DFT results

Calculations on ordered W0.75Mo0.25O3 (I4mm) (at a pressure of 2 GPa) with PBEsol yield a volume per atom of 13.8 Å^3/atom.
Calculations on In8SnSiO16 (P-1) (at 6 GPa) with CHGNet 0.3.0+D3(BJ) (machine-learned potential) yield a volume per atom of 12.7 Å^3/atom.
Calculations on hafnium monosilicide (HfSi) (Fm-3m) with PBEsol yield a volume per atom of 18.6 Å^3/atom. Experiment gives HfSi (Pnma) a volume of 16.97 Å³/atom (diffraction).
With PBEsol, we obtain for cubic pyrochlore cadmium niobate a volume per atom of 12.7 Å^3/atom. As measured, it has a volume of 12.67 Å³/atom (diffraction).